First-principles data

According to rMGGAC, 2H-GeC has a theoretical band gap E_g of 3.00 eV.
At the GLLB-SC level, 4H-SnSe2 (P63mc) shows a theoretical band gap E_g of 1.29 eV. Measurements on SnSe2 (1T layered hexagonal (trigonal), P-3m1) find a band gap of 1.21 eV (77.6 K, scanning tunneling spectroscopy).
At the HSE06 level, MnMgSe2 (P4/nmm) (superlattice with 2/2 periodicity) (remark: not the ground state) shows a theoretical band gap E_g of 1.35 eV.
According to v2-sregTM, Al2PtIr (R-3m) (superlattice with 2/2 periodicity) has a theoretical band gap E_g of 0.00 eV.
At the OFR2 level, IrGaV6 (F4_132) (superlattice with 2/2 periodicity) shows a theoretical band gap E_g of 0.00 eV.
According to r²SCAN, Ir2CaSrO6 (C2/m) (superlattice with 2/2 periodicity) has a theoretical band gap E_g of 0.00 eV.
According to HSE06, Pb3Fe2Mn4Ge3 (Pmma) (superlattice with 2/2 periodicity) has a theoretical band gap E_g of 0.00 eV.
According to vdW-DF3-opt2, Hg2CuLa (Cmcm) has a theoretical band gap E_g of 0.00 eV.